DFT results

Within rev-vdW-DF2, SeTeW (space group P-6m2) is found to have a mean atomic volume of 22.9 Å³ per atom.
Experiment gives unstrained SiC (F-43m) a volume of 10.35 Å³/atom (diffraction). 3C-silicon carbide (uniaxial strain ε = +2.4% along [110]) was studied in PBEsol+D3(BJ), where its mean atomic volume equals 10.5 Å³ per atom.
B2 AlPt was studied in TPSS, where its mean atomic volume equals 14.6 Å³ per atom.
1T-HfS2 (space group P-3m1) (+2% uniaxial strain along [11-20]) was studied in PBE+D3(BJ), where its mean atomic volume equals 21.8 Å³ per atom.
Within GFN1-xTB (tight binding), ordered Ga0.2Al0.8P (space group Imm2) (external pressure of 1 GPa) is found to have a mean atomic volume of 21.3 Å³ per atom.
As measured, MoP (P-6m2) has a volume of 14.35 Å³/atom (diffraction). MoP (space group P-6m2) was studied in rSCAN, where its mean atomic volume equals 14.4 Å³ per atom.
Within PET-OMat-S (machine-learned potential), CCo2Mn6N (space group P4/mmm) is found to have a mean atomic volume of 10.9 Å³ per atom.
BaO6Sr2Zn3 (space group C2) was studied in MACE-MPA-0 (machine-learned potential), where its mean atomic volume equals 16.4 Å³ per atom.
When PbZrO3 (Pbam) is measured, the volume is 14.27 Å³/atom (100 K, diffraction). Within r2SCAN, cubic lead zirconate (space group Pm-3m) is found to have a mean atomic volume of 14.3 Å³ per atom.
EuPdSi3 (space group Cmmm) was studied in PBE+U, where its mean atomic volume equals 19.4 Å³ per atom.
Experimentally, TaC (Fm-3m) has a volume of 11.04 Å³/atom (diffraction). WC-type TaC (space group P-6m2) was studied in PET-OMat-S (machine-learned potential), where its mean atomic volume equals 11.6 Å³ per atom.
Within LDA, Pt3Se8Ta (space group P2/m) is found to have a mean atomic volume of 20.8 Å³ per atom.
Co3NiRuSi10 (space group Cm) (uniaxial strain ε = -2% along [010]) was studied in PBEsol, where its mean atomic volume equals 12.9 Å³ per atom.
Experimentally, unstrained Ba2H3NO6 (P-62m) has a volume of 13.09 Å³/atom (150 K, diffraction). Ba2H3NO6 (space group P-62m) (uniaxial strain ε = +2% along [0001]) was studied in PBEsol, where its mean atomic volume equals 13.0 Å³ per atom.
double perovskite barium yttrium tantalate (space group Fm-3m) (uniaxial strain ε = +2% along [110]) was studied in PET-OMat-S (machine-learned potential), where its mean atomic volume equals 15.6 Å³ per atom.
ordered Cd0.5Zn0.5Se0.5Te0.5 (space group R3m) was studied in PBE, where its mean atomic volume equals 29.4 Å³ per atom.
When CoFe (Pm-3m) is measured, the volume is 11.66 Å³/atom (diffraction). CsCl-type CoFe was studied in LAK, where its mean atomic volume equals 12.1 Å³ per atom.
ordered Ge0.125Si0.875 (space group R3m) (biaxially strained by +1% in the (0001) plane) was studied in GFN1-xTB (tight binding), where its mean atomic volume equals 22.6 Å³ per atom.
Experiment gives InBi (P4/nmm) a volume of 29.88 Å³/atom (diffraction). InBi (space group Pmmn) was studied in PBEsol, where its mean atomic volume equals 29.0 Å³ per atom.
ScMn2AlC (space group P4/mmm) (no spin) was studied in PBEsol, where its mean atomic volume equals 12.4 Å³ per atom.
GeNa6S (space group P-6m2) was studied in PBE, where its mean atomic volume equals 26.0 Å³ per atom.
As measured, unstrained GaInO3 (P63/mmc) has a volume of 11.42 Å³/atom (diffraction). GaInO3 (space group R3c) (biaxially strained by -1.5% in the (11-20) plane) was studied in PBE, where its mean atomic volume equals 11.3 Å³ per atom.
ordered Ba0.5Sr0.5NbO3 (space group Fm-3m) was studied in MACE-MPA-0 (machine-learned potential), where its mean atomic volume equals 13.9 Å³ per atom.
ordered MnS0.25Se0.25Te0.5 (space group R3m) was studied in PBE, where its mean atomic volume equals 27.8 Å³ per atom.
When unstrained NaI (Fm-3m) is measured, the volume is 33.90 Å³/atom (diffraction). sodium iodide (space group Fm-3m) (biaxially strained by +2.4% in the (001) plane) was studied in PBE, where its mean atomic volume equals 36.1 Å³ per atom.
WMo3N4 (space group P3m1) was studied in LDA, where its mean atomic volume equals 9.7 Å³ per atom.
When Te (P3221) is measured, the volume is 33.99 Å³/atom (diffraction). trigonal tellurium was studied in WC, where its mean atomic volume equals 31.9 Å³ per atom.
ordered Ta0.6Nb0.4N (space group Amm2) (biaxially strained by -0.5% in the (001) plane) was studied in PBEsol, where its mean atomic volume equals 10.6 Å³ per atom.
Measurements on AuMgSn (F-43m) find a volume of 21.95 Å³/atom (diffraction). half-Heusler AuMgSn was studied in PBE, where its mean atomic volume equals 23.0 Å³ per atom.
In experiments on unstrained AuLu (Pm-3m), the volume is 21.35 Å³/atom (diffraction). Within r2SCAN, B2 AuLu (biaxially strained by +3% in the (001) plane) is found to have a mean atomic volume of 22.2 Å³ per atom.
CSi7 (space group Cm) (biaxially strained by +1.5% in the (001) plane) was studied in Tersoff (force field), where its mean atomic volume equals 17.3 Å³ per atom.
Br3CsI3RbSn (space group C2) was studied in PBE, where its mean atomic volume equals 42.0 Å³ per atom.